First-principles data

crystal  space group  system  experimental value  method  remark  result
GeSi7  R3  +1.6% biaxial strain in the (0001) plane  -  DFT (r2SCAN)  doubtful  density of electronic states g(E) within roughly 0.2 eV on either side of the Fermi level 0.051 states/eV per atom
Al3GaN4  Pm-3m  -  Al0.75Ga0.25N (alloy, wurtzite, P63mc): band gap = 5.25 eV (film, 300 K, deep-UV photoluminescence)  GW (G0W0@PBE)  -  calculated minimum vertical band gap 3.491 eV
GaIn2B3Sb6  P3m1  -  -  PET-MAD-S 1.6 (machine-learned potential)  -  softest optical mode frequency at q = 0 (negative if unstable) 24.84 1/cm
TiSi3C4  P3m1  -  -  GFN1-xTB (tight binding)  -  softest optical mode frequency at q = 0 (negative if unstable) 106.1 1/cm
WZrSi2  Pmc21  -  -  SevenNet-0 (machine-learned potential)  -  Voigt–Reuss–Hill shear modulus 48.05 GPa; modulus of elasticity (Hill average) 132.5 GPa; Poisson's ratio (Voigt–Reuss–Hill average) 0.379; longitudinal wave velocity of the polycrystalline aggregate 5.373 km/s; polycrystalline shear wave velocity 2.370 km/s; Debye temperature ΘD from the average sound velocity 315.6 K
NbV2MoS6  R3  +1.5% biaxial strain in the (0001) plane, other dimensions held  -  DFT (PBEsol)  -  net magnetic moment μ 0.08 μ_B/atom
FeMn  Pm-3m  at a pressure of 10 GPa  -  PET-OMat-S (machine-learned potential)  -  mean atomic volume 10.6 Å3/atom
Mg3Cd5O8  Pm  -  -  SevenNet-0 (machine-learned potential)  -  Voigt–Reuss–Hill shear modulus 26.31 GPa; modulus of elasticity (Hill average) 72.45 GPa; Poisson's ratio (Voigt–Reuss–Hill average) 0.377; longitudinal wave velocity of the polycrystalline aggregate 5.038 km/s; polycrystalline shear wave velocity 2.238 km/s; Debye temperature ΘD from the average sound velocity 304.4 K
LiAc4HgGe2  R-3m  -  -  rev-vdW-DF2  doubtful: it includes the strain energy of another functional's geometry  enthalpy of formation -0.44 eV per atom
K3BiCl6  Fm-3m  -  -  DFT-LDA  -  hole effective mass mh* harmonically averaged over directions 1.454 m_0
HgZnSTe  R3m  -  -  Stillinger-Weber (force field)  -  mean atomic volume 26.6 Å3/atom
InN  F-43m  +2% equibiaxial strain in (111)  unstrained InN (P63mc): volume = 15.39 Å³/atom (diffraction)  PET-MAD-S 1.6 (machine-learned potential)  -  mean atomic volume 16.0 Å3/atom
ZnAl  Cmmm  -  -  PET-OMAD-S (machine-learned potential)  -  mean atomic volume 15.9 Å3/atom
SnGe3Si12  Cm  +1.6% equibiaxial strain in (100)  -  DFT (PBEsol)  -  cell parameter a 17.01 Å; cell length b 3.983 Å; lattice constant c 13.20 Å; mass density 3.218 g/cm^3; average distance from each atom to its closest neighbor 2.386 Å; minimum first-shell distance around Ge 2.389 Å
TaCu  C2/m  -1% equibiaxial strain in (010)  -  DFT (PBE)  -  cell parameter a 12.43 Å; cell length b 4.255 Å; lattice constant c 6.649 Å; mass density 13.16 g/cm^3; average distance from each atom to its closest neighbor 2.496 Å; minimum first-shell distance around Cu 2.359 Å
In6P3As2Sb  P-4m2  -  -  PET-OMAD-S (machine-learned potential)  -  mean atomic volume 27.7 Å3/atom
Si4Ge2As3P3  -  two-dimensional structure  -  DFT (PBE)  -  enthalpy of formation -0.08 eV per atom
CuInSn  I4mm  at a pressure of 1 GPa  -  DFT (r2SCAN)  -  mean atomic volume 20.4 Å3/atom
GeSi9  I-4m2  -  -  DFT (PBEsol)  -  me* 0.26 m_0
Be2TaVB2  P-6m2  -  -  MACE-MPA-0 (machine-learned potential)  -  bulk modulus B0 318 GPa
Sc3Al2N5  C2/m  -  -  DFT (PBEsol)  -  calculated band gap 0.47 eV
RbMgHBr2  Pmmm  -  -  DFT-LDA  -  mean atomic volume 23.1 Å3/atom
B2 FeRh  Pm-3m  -  volume = 13.41 Å³/atom (diffraction)  DFT (PBEsol)  -  mean atomic volume 13.0 Å3/atom
AuGa  Pnma  -  -  DFT (PBE)  -  density of electronic states g(E) within roughly 0.2 eV on either side of the Fermi level 0.225 states/eV per atom
TlFeSn2O6  P4mm  -  -  PBE+U  -  highest spin moment of any atom 3.740 μ_B
Ba2LaNbO6  C2/m  +0.75% equibiaxial strain in (010)  -  DFT (r2SCAN)  -  longest center-to-vertex distance in the La coordination polyhedron 2.411 Å; relative change in the (010) interplanar spacing -0.651 %
GeSi3O8  P2/m  +2% equibiaxial strain in (001)  -  PET-OMat-S (machine-learned potential)  -  energy relative to the unstrained structure 10.76 meV atom⁻¹; direction-averaged in-plane stress σip (positive for tension) 10.04 GPa
Ga4AlAsPSb3  P1  P1 ordering, 80% unlike pairs  -  PET-MAD-S 1.6+D3(BJ) (machine-learned potential)  -  enthalpy of formation -0.30 eV per atom
TaRu2IrO8  Imm2  at a pressure of 10 GPa  -  DFT-LDA  -  calculated band gap 0.00 eV
IrAg2CuAl2  P-4m2  at a pressure of 16 GPa  -  DFT (PBEsol)  -  (V − V0)/V0 -10.22 %
ScAlGa2N4  Pm  [001]–[100] shear strain: +1.8%  -  DFT (PBEsol)  -  energy relative to the unstrained structure 0.937 meV atom⁻¹; shear stress 1.409 GPa
InGa2AlAs4  Cm  uniaxial ε_[001] = +1.5%, ε⊥ = 0  -  DFT (PBE)  -  hole effective mass mh* harmonically averaged over directions 0.089 m_0